HSE06 run on magnesium beryllium telluride (MgBe2Te3) (space group Cmc2_1) finished: calculated lowest direct bandgap = 3.36 eV
HSE06 run on Sr2GeS4 (space group Ama2) finished: calculated lowest direct bandgap = 3.77 eV
HSE06 run on monoclinic rubidium molybdate finished: calculated lowest direct bandgap = 6.11 eV
r²SCAN+U run on clinopyroxene magnesium metagermanate finished: calculated lowest direct bandgap = 3.59 eV, calculated band-gap energy (incl. SOC) = 3.45 eV; vs experiment: MgGeO3 (Pbca): optical gap = 5.68 eV (polycrystal, 295 K, diffuse reflectance)
HSE06 run on lead tellurite (space group P4_1) finished: calculated lowest direct bandgap = 4.13 eV
HSE06 run on Sr4IrO6 (space group R-3c) finished: calculated lowest direct bandgap = 1.44 eV
HSE06 run on AgGaTeSe (space group Cc) finished: calculated lowest direct bandgap = 1.25 eV
PBE0 run on barium aluminum oxide (Ba2Al6O11) (space group Pnnm) finished: calculated lowest direct bandgap = 6.76 eV, calculated band-gap energy (incl. SOC) = 6.75 eV, density = 4.29 g/cc, energy above the convex hull of competing phases = -3 meV per atom